formula & symmetry & system & functional & remark & result & experimental value \\
\hline
InSb & - & - & hybrid DFT (HSE06) & - & volume 35.1 Å3/atom & volume = 34.12 Å³/atom (diffraction) \\
TiMoRuTe & P4/nmm, no. 129 & - & DFT (r2SCAN) & - & incompressibility 200 GPa & - \\
Pd$_{2}$Be$_{3}$B & R$\bar{3}$m, no. 166 & - & DFT (LDA) & - & incompressibility 216 GPa & - \\
cesium indium bismuth arsenide (Cs3InBiAs) & Ima2 & temperature: 300 & Boltzmann equation in PET-MAD, on a structure that the potential relaxed and DFT didn't & - & MLIP-BTE ⟨κ$_{lat}$⟩ at 300 K 0.20 W m-1 K-1; κ$_{ph}$ at 300 K along the most thermally conductive direction, from the BTE using a machine learning potential (MLP) 0.31 W m-1 K-1; lattice thermal conductivity along the least conductive direction at 300 K (BTE, machine-learned potential) 0.13 W m-1 K-1; max-to-min anisotropy ratio of the phonon thermal conductivity at 300 K from BTE calculations with a machine-learned force field 2.36; average isotopically pure lattice thermal conductivity at 300 K (BTE, machine-learning potential) 0.20 W m-1 K-1; mean frequency-normalised phonon linewidth at 300 K from MLIP-based Boltzmann transport 7.33 % & - \\
PtIn2Se4 & I4/m & - & r²SCAN+rVV10 & - & net magnetic moment μ 0.00 μB per atom & - \\
NbAsO$_{4}$ & Pna2$_{1}$, no. 33 & - & DFT (r2SCAN) & - & density ρ 4.79 g/cm^3; energy above the convex hull of competing phases 30 meV atom⁻¹; cohesive energy (E$_{coh}$) 5.60 eV per atom & - \\
CuBe$_{2}$BS$_{4}$ & Pmn2$_{1}$, no. 31 & temperature: 300 & Boltzmann equation in the hybrid HSE06 & - & orientation-averaged phonon thermal conductivity at 300 K calculated with the HSE06 hybrid functional 17.4 W m-1 K-1; lowest principal lattice thermal conductivity (LTC) at 300 K from an HSE06 phonon BTE calculation 16.28 W m-1 K-1; anisotropy factor κ$_{lat}$(max)/κ$_{lat}$(min) at T = 300 K from the BTE with the HSE06 hybrid functional 1.19; average phonon broadening relative to mode frequency at 300 K from the BTE with the HSE06 hybrid functional 0.88 %; fractional contribution of the wave-like channel to κ$_{ph}$ at T = 300 K (BTE, HSE06 force constants) 1.35 % & - \\
MgGeP$_{2}$ & I$\bar{4}$2d, no. 122 & - & DD-RSH-CAM with spin-orbit coupling & - & calculated electronic band gap 2.22 eV & MgGeP2 (sphalerite, F-43m): band gap = 2.0 eV \\
Cs5SiBiAs2 & Pnma & - & DFT (r2SCAN) & - & volume 43.8 Å3/atom & - \\
ScTiN$_{2}$ & Fd$\bar{3}$m, no. 227 & (100)-oriented surface & DFT (r2SCAN) & - & work function φ 2.44 eV & - \\
cubic YOF & F$\bar{4}$3m, no. 216 & temperature: 300 & Boltzmann equation in PET-MAD, on a structure that the potential relaxed and DFT didn't & - & MLIP-BTE ⟨κ$_{lat}$⟩ at 300 K 11.70 W m-1 K-1; κ$_{ph}$ at 300 K along the most thermally conductive direction, from the BTE using a machine learning potential (MLP) 11.70 W m-1 K-1; lattice thermal conductivity along the least conductive direction at 300 K (BTE, machine-learned potential) 11.70 W m-1 K-1; max-to-min anisotropy ratio of the phonon thermal conductivity at 300 K from BTE calculations with a machine-learned force field 1.00; average isotopically pure lattice thermal conductivity at 300 K (BTE, machine-learning potential) 11.70 W m-1 K-1; mean frequency-normalised phonon linewidth at 300 K from MLIP-based Boltzmann transport 2.80 % & - \\
Be2PoTe & I-42d & - & r²SCAN+rVV10 & - & net magnetic moment μ 0.00 μB per atom & - \\
LiBeSb & R3m & - & r²SCAN+rVV10 & - & modulus of elasticity in shear 55 GPa; E-modulus 125 GPa & - \\
AuScO2 & R-3m & - & hybrid DFT (HSE06) & - & calculated electronic band gap 2.95 eV & - \\
MgHgCd2Se4 & I-42m & (110) surface & r²SCAN+rVV10 & - & surface energy per unit area 0.47 J m⁻² & - \\
Re$_{2}$IrAl$_{3}$Ge$_{2}$ & P4mm, no. 99 & - & DFT (r2SCAN) & the magnetic order is undecided & net magnetic moment μ 0.01 μB per atom & - \\
Be$_{2}$Ge$_{5}$N$_{8}$ & Pnma, no. 62 & (001)-oriented surface & DFT (r2SCAN) & - & surface energy per unit area 1.20 J m⁻² & - \\
TaMoCN & Pmm2, no. 25 & spin-orbit: if heavy & the bands' velocities (r²SCAN, with PBEsol's spin-orbit correction) & - & Drude plasma energy at the r2SCAN level, with any correction for the spin-orbit interaction 2.21 eV & - \\
CsFeAlH$_{6}$ & C2/m, no. 12 & spin polarisation off & r²SCAN+rVV10 & - & formation enthalpy -0.23 eV per atom & - \\
ScAl$_{5}$N$_{5}$ & P3m1, no. 156 & - & r²SCAN, for the best-conducting or the mean polarisation & above a zero of ε1 at 1.22 eV that is too damped to count & energy ħω_pl of the lowest plasma resonance (highest-conductivity or mean polarisation) 20.81 eV & - \\
V$_{2}$Mo$_{2}$O$_{11}$ & R$\bar{3}$m, no. 166 & - & r²SCAN+U & without LO-TO splitting & highest Γ-point phonon frequency 1047 cm⁻¹ & - \\
Ti$_{3}$V$_{2}$Sn$_{3}$ & P6$_{3}$/mcm, no. 193 & (10$\bar{1}$2)-oriented surface & DFT (r2SCAN) & - & work function φ 4.41 eV & - \\
Zr$_{5}$S$_{8}$ & R$\bar{3}$m, no. 166 & - & DFT (r2SCAN) & - & volume 21.1 Å3/atom & - \\
PaOs$_{2}$ & P6$_{3}$/mmc, no. 194 & - & DFT (r2SCAN) & - & modulus of elasticity in shear 38 GPa; E-modulus 109 GPa & - \\
CaSbS$_{2}$F & Pca2$_{1}$, no. 29 & - & at 0 K, r²SCAN+rVV10 & - & largest linear electro-optic coefficient at constant strain 40.02 pm/V; largest product of refractive index cubed and clamped Pockels coefficient 1493.3 pm/V; clamped n³r/ε in the optimal direction (ε parallel to the applied field) 59.42 pm/V & - \\
SnSe & R3m, no. 160 & - & r²SCAN+rVV10 & - & net magnetic moment μ 0.00 μB per atom & - \\
BaMgO$_{2}$ & P3$_{1}$21, no. 152 & - & DFT (r2SCAN) & - & calculated electronic band gap 3.79 eV & - \\
TiGe$_{2}$O$_{6}$ & C2/c, no. 15 & - & hybrid DFT (HSE06) & - & calculated direct band gap 5.20 eV; calculated band gap including spin-orbit coupling 5.13 eV & - \\
GaN & Pm$\bar{3}$n, no. 223 & (111)-oriented surface & DFT (r2SCAN) & - & surface energy per unit area 1.34 J m⁻² & - \\
ZnSb$_{2}$ & I4$_{1}$22, no. 98 & - & Boltzmann equation in r²SCAN+rVV10 & without scattering by electrons & ratio of maximum to minimum directional lattice thermal conductivity at 300 K from the Boltzmann transport equation with the r2SCAN functional 1.36; r2SCAN BTE phonon thermal conductivity κ$_{ph}$ in the direction of poorest heat conduction at 300 K 1.96 W m-1 K-1; mean κ$_{lat}$ at T = 300 K obtained by solving the phonon Boltzmann equation with r2SCAN force constants 2.19 W m-1 K-1 & - \\
TlPrTe2 & R-3m & - & r²SCAN+rVV10 & 4f moments left out & net magnetic moment μ 0.00 μB per atom & - \\
BeMoO$_{4}$ & F$\bar{4}$3m, no. 216 & (100)-oriented surface & DFT (r2SCAN) & - & IP 8.73 eV & - \\